formula  space group  system  experiment  method  remark  result
Pt₂Ga₅  R3̄m, rhombohedral  -  -  DFT-PBEsol  -  V/N 18 Å³ per atom
AlGaV₂O₈  Cm, monoclinic  -  -  DFT-PBEsol  doubtful  electron effective mass m* 2.02 m₀
MnO  R3̄m, rhombohedral  (0001) plane strained biaxially by -3.6%  unstrained MnO (NaCl type, rhombohedrally distorted, R-3m): ordered moment 4.7 μB (for Mn)  LDA+U  -  max. Γ phonon freq. (computed cell) 525.7 cm-1; highest spin moment of any atom 4.508 μB; strain energy 27.81 meV/atom; half-trace of the in-plane stress tensor (compression negative) -11.99 GPa
Ba₅Bi₂OSe  P4/mmm, tetragonal  -  -  MS-B86bl  -  calculated Eg 0.7 eV
Ag3Pd2Sn  C2  -  -  PET-OMAD-S (machine-learned potential)  -  V/N 17 Å³ per atom
TiFeBC  P4/nmm  -  -  MACE-MPA-0 (machine-learned potential)  not the ground state  B0 212 GPa
Zr₂PdMn₃Al₂  P3m1, trigonal  (101̄0) plane strained biaxially by -0.8%  -  DFT-PBEsol  -  density of states within about 0.2 eV of the Fermi energy 1.052 states/eV per atom; near-EF spin polarization -26.90 %; highest spin moment of any atom 2.844 μB; strain energy 1.027 meV/atom; half-trace of the in-plane stress tensor (compression negative) -1.284 GPa
Fe₄Co₂PdNi  Amm2, orthorhombic  -  -  EAM (force field)  doubtful: it relaxed to a cell whose proportions differ from the given one's by over 8%  V/N 12 Å³ per atom
LaTeO  Cmce  +0.5% biaxial strain in the (001) plane  -  mBEEF  -  density of states within about 0.4 eV of the Fermi energy 0.180 states/eV per atom
Sr2RuO4  I4/mmm  at 15 GPa  -  hybrid DFT (HSE06)  -  calculated Eg 0.0 eV
InGa₆P₇  R3, rhombohedral  -  -  r²SCAN+SOC  doubtful: it includes the strain energy of another functional's geometry  heat of formation -0.5 eV atom⁻¹
L12 Ni₃Al  -  -  formation enthalpy -36.6 kcal/mol (L1_2)  BEEF-vdW  -  heat of formation -0.4 eV atom⁻¹
ZrSSe  P6₃mc, hexagonal  -  -  r²SCAN+rVV10  -  mass per unit volume 4.557 g/cm³; mean nearest-neighbour (NN) spacing 2.608 Å; a-axis length 3.733 Å; c-axis length 12.21 Å; average of the 6 shortest interatomic distances from the Zr site 2.630 Å
CaF2  P63/mmc  -  CaF2 (Fm-3m): density 3.18 g/cm³ (natural)  hybrid DFT (HSE06)  -  a-axis length 3.863 Å; c-axis length 5.795 Å; mass per unit volume 3.462 g/cm³; mean nearest-neighbour (NN) spacing 2.373 Å; shortest center-to-vertex distance in the F coordination polyhedron 2.230 Å; first-shell F bond distance (max.) 2.898 Å
FeCo₂B  Pnma, orthorhombic  -  -  TASK  -  density of states within about 0.4 eV of the Fermi energy 0.645 states/eV per atom; near-EF spin polarization -60.91 %
Fe₁₂Si₅  R32, rhombohedral  -  -  DFT-PBEsol  -  magnetization M 1.2 μB/atom
double perovskite LiLa₂RuO₆  -  +2% axial strain in the [100] direction  -  PET-OMat-S+D3(BJ) (machine-learned potential)  -  strain energy 1.948 meV/atom; uniaxial stress σ (positive in tension) 2.508 GPa
CdBeZn₂S₄  I4̄2m, tetragonal  -  -  optB86b-vdW  doubtful: it includes the strain energy of another functional's geometry  heat of formation -0.9 eV atom⁻¹
Hf₂CoIn  P4/mmm, tetragonal  AFM, alternating (100) planes  -  DFT (r2SCAN)  -  magnetization M 0.0 μB/atom
Cd3Mg2Cu2As4  P-3m1  -  -  SevenNet-l3i5 (machine-learned potential)  without LO-TO splitting  highest phonon wavenumber at q = 0 (without LO–TO splitting) 276 cm-1
CsBrCl₂  P6₃/mmc, hexagonal  under biaxial strain of +3% in the (0001) plane, other dimensions fixed  -  TASK  -  calculated Eg 3.5 eV
CrTe5  Cmmm  -  -  SevenNet-0 (machine-learned potential)  -  lowest zone-center optical phonon frequency (negative if imaginary) -65.69 cm-1
Na₂CoSe₂  Ibam, orthorhombic  two-up, one-down spin sequence  -  DFT-PBEsol  -  mean nearest-neighbour (NN) spacing 2.594 Å
HfTaRu₂O₈  C2/m, monoclinic  -  -  DFT-PBEsol  doubtful  heat of formation -2.1 eV atom⁻¹
La₅KS₈  I4̄, tetragonal  -  -  optB88-vdW  -  V/N 25 Å³ per atom
Ni₂Cu₃  Immm, orthorhombic  -  -  SevenNet-l3i5 (machine-learned potential)  -  Voigt–Reuss–Hill shear modulus 60.55 GPa; Young's modulus (Voigt–Reuss–Hill average) 163.7 GPa; VRH Poisson's ratio 0.352; longitudinal wave velocity of the polycrystalline aggregate 5.383 km/s; transverse sound velocity vt of the polycrystalline aggregate 2.575 km/s; Debye temperature ΘD from the average sound velocity 385.3 K
Pd6AgAl2  Fmmm  -  -  DFT (r2SCAN)  -  heat of formation -0.5 eV atom⁻¹
L10 CoNi  P4/mmm, tetragonal  initial space group Cmmm  -  LAK  doubtful: it includes the strain energy of another functional's geometry  heat of formation 0.0 eV atom⁻¹
Nb₃MoAl₄  P1̄, triclinic  -  -  hybrid DFT (HSE06)  doubtful: it includes the strain energy of another functional's geometry  heat of formation -0.2 eV atom⁻¹
monoclinic BaBiO₃  C2/m, monoclinic  -  volume 16.42 Å³/atom (diffraction)  DFT-PBEsol  -  V/N 16 Å³ per atom
K₄Na₂SbBi  P6̄m2, hexagonal  -2.4% axial strain in the [11̄00] direction  -  PET-MAD-S 1.6 (machine-learned potential)  -  V/N 38 Å³ per atom
ReWCr10  P-1  +3% biaxial strain in the (001) plane  -  DFT (r2SCAN)  doubtful  strain energy 33.00 meV/atom